Computed values

compound, space group, method, theoretical band gap [eV], observed
Pb4SiS6, Cc, DD-r2SCANH with spin-orbit coupling, 2.06, -
ilmenite-type magnesium metastannate, R-3, r2SCANh, 4.48, "MgSnO3 (phase not stated): optical gap = 3.38 eV (film, direct allowed, spray-deposited from 1:1 Mg:Sn solution, annealed at 500 C, Tauc plot)"
indium oxybromide, Pmmn, HSE06, 3.32, -
NiBaS2, P4/nmm, r2SCAN+rVV10, 0.00, -
Sr6YGaB6O18, R-3, DD-RSH-CAM with spin-orbit coupling, 8.59, -
Pb2WO5, P21/c, HSE06, 3.85, "Pb2WO5 (C2/m): optical gap = 3.9 eV (at an unstated temperature, by ultraviolet and visible reflectance, on a powder)"
Al2MgCa4Si3O14, P1, r2SCAN, 5.01, -
antimony trichloride difluoride, I-4, HSE06, 3.38, -